Calculated properties

According to B3PW91, orthorhombic Zn2Cd3Se2Te3 (Imm2) (pressurized to 2 GPa) has a computed smallest direct gap of 1.867 eV.
According to r²SCAN+D3(BJ)-ATM+SOC, Sn3Se4Te2 (P3m1) has a density of states within about 0.2 eV of the Fermi level of 0.164 states/eV per atom.
According to HSE06, rhombohedral InGa4N3As2 (R3m) has a density of states within about 0.2 eV of the Fermi level of 0.080 states/eV per atom.
At the BEEF-vdW level, rhombohedral Sr2BN2I (R-3m) (remark: without LO-TO splitting) shows a highest zone-center phonon frequency of 1694 cm⁻¹.
At the HLE17 level, trigonal GePb2Te3 (P-3m1) shows a computed band gap of 1.1 eV.
At the PET-OMAD-S (machine-learned potential) level, low cristobalite (SiO2) shows an elastic constant C44 of 67.72 GPa, a Poisson's ratio (Hill average) of -0.274, a longitudinal speed of sound in a polycrystal of 5.251 km/s, a transverse speed of sound in a polycrystal of 4.092 km/s and an elastic Debye temperature of 528.6 K. In the lab, it shows a C44 of 67.2 GPa (single crystal, Brillouin scattering), a Poisson's ratio of -0.166 (low cristobalite) and a Debye temperature of 475 K (cristobalite, low-temperature limit). In the lab, SiO2 (amorphous) shows a longitudinal speed of sound of 5.93 km/s. In the lab, SiO2 (amorphous, vitreous silica) shows a transverse speed of sound of 3750 m/s (ultrasonics).
According to r2SCAN, monoclinic Al4N2PAs (Cm) has a volume of 15 Å³ per atom.
At the r2SCAN level, cubic ZrRhBi (F-43m) (+2% biaxial strain parallel to (001), zero out-of-plane strain) (remark: without LO-TO splitting) shows a highest zone-center phonon frequency of 178 cm⁻¹.
According to PBEsol, alpha-quartz GeO2 (P3121) (biaxial ε∥ = -3%, (0001) plane) (remark: without LO-TO splitting) has a highest zone-center phonon frequency of 897 cm⁻¹. In the lab, unstrained GeO2 (P3121) shows a highest zone-centre phonon of 960 cm⁻¹ (Raman).
At the PBEsol level, cubic LiHfIrSn (F-43m) shows an elastic constant C44 of 110.0 GPa, a Poisson's ratio (Hill average) of 0.279, a longitudinal speed of sound in a polycrystal of 4.586 km/s, a transverse speed of sound in a polycrystal of 2.540 km/s and an elastic Debye temperature of 331.8 K.
According to r²SCAN+D4, monoclinic Mg2SeS3 (Pm) (remark: doubtful: it includes the strain energy of another functional's geometry) has a formation energy of -1.0 eV per atom.
According to PBEsol, tetragonal MnCoZn4 (P4/mmm) has a net magnetic moment of 0.4 μB per atom.
According to r2SCAN, tetragonal Rb2CrF4 (I4/mmm) (remark: doubtful: two programs disagree under PBEsol) has a largest spin moment on one atom of 3.346 μB.
At the PBEsol level, Hf2VSSe5 (P3m1) (on the lattice of Hf2SnSSe5) shows a density of states within about 0.2 eV of the Fermi level of 0.366 states/eV per atom, a spin polarisation near the Fermi level of 75.14 % and a largest spin moment on one atom of 1.716 μB.
According to HSE06, tetragonal LuSbO4 (I41/a) (at the lattice parameters of LaSbO4) (remark: without LO-TO splitting) has a highest zone-center phonon frequency of 670 cm⁻¹.
At the r2SCAN level, monoclinic In2C3N6 (C2/m) (uniaxial [100] strain of +1.5%) shows a volume of 12 Å³ per atom.
At the HSE06+D3(BJ) level, triclinic PdPtS4Cl4 (P-1) (remark: doubtful) shows a hole mass (harmonic mean over directions) of 0.205 m_e.
According to vdW-DF-cx, orthorhombic YTiB4 (Immm) (remark: doubtful: it includes the strain energy of another functional's geometry) has a formation energy of -0.8 eV per atom.
At the r2SCAN level, orthorhombic K2AuBr2Cl2 (Cmmm) (biaxial ε∥ = -1%, (001) plane) shows a lattice constant a of 9.759 Å, a lattice constant b of 10.67 Å, a lattice constant c of 4.189 Å, a density of 3.850 g/cm³, a mean distance to the nearest neighbour of 2.699 Å and a shortest distance from K to its first shell of neighbours of 3.225 Å.
According to PBEsol, Mg2SiGeP4 (I-4) has a hole mass (harmonic mean over directions) of 0.335 m_e, a shear modulus (Hill average) of 30.96 GPa, a Young's modulus (Hill average) of 81.21 GPa, an elastic constant C11 of 114.0 GPa and an elastic constant C12 of 52.52 GPa.
At the HSE06 level, monoclinic TlIn2H3F6 (C2/m) (remark: doubtful: it includes the strain energy of another functional's geometry) shows an energy of mixing from TlHF2 and InHF2 in the R-3m structure of -0.152 meV/atom.
At the LDA level, MgIn2GeN4 (I-42m) shows a formation energy of -0.5 eV per atom.
At the r2SCAN level, orthorhombic HfSeH2 (Pmn21) (uniaxial [100] strain of -1%) shows an energy relative to the unstrained cell of 0.837 meV/atom and a uniaxial stress, positive in tension of -2.256 GPa.
At the HSE06 level, monoclinic Sn2Ge3S2Te3 (Cm) (uniaxial [100] strain of -0.5%) shows a mean transverse strain of 0.087 %.
At the rVV10 level, trigonal Ga4Al4TeSe7 (P3m1) (uniaxial [11-20] strain of -2%) shows a volume of 26 Å³ per atom.
At the rVV10 level, rhombohedral La2YScO6 (R3) shows a hole mass (harmonic mean over directions) of 1.566 m_e.
According to r²SCAN+D3(BJ)-ATM, tetragonal AlGaSe5 (I-4) has a mean electronic relative permittivity of 8.995 and a long-wavelength refractive index (mean over directions) of 2.999.
At the HSE06 level, tetragonal BeZnGe2N4 (I-4) (pressurized to 4.5 GPa) shows a computed band gap of 4.0 eV.
According to r2SCAN, Rb2LuGaBrCl5 (P1) has a hole mass (harmonic mean over directions) of 0.832 m_e, a shear modulus (Hill average) of 3.83 GPa, a Young's modulus (Hill average) of 10.74 GPa, a highest zone-centre vibration of the computed cell of 269.5 cm⁻¹, a Poisson's ratio (Hill average) of 0.403 and a longitudinal speed of sound in a polycrystal of 2.600 km/s.
According to PBEsol, AuCd2Ga (R3m) has a formation energy of 0.0 eV per atom.
According to PBEsol, cubic ScPdCdZn (F-43m) has a lowest optical phonon at the zone centre (negative if imaginary) of 89.09 cm⁻¹.
According to LDA, rhombohedral Pd2CuSn4 (R-3m) (biaxial ε∥ = +1.6%, (10-10) plane) has a density of states within about 0.2 eV of the Fermi level of 0.371 states/eV per atom, an energy relative to the unstrained cell of 3.792 meV/atom and a mean in-plane stress, positive in tension of 1.836 GPa.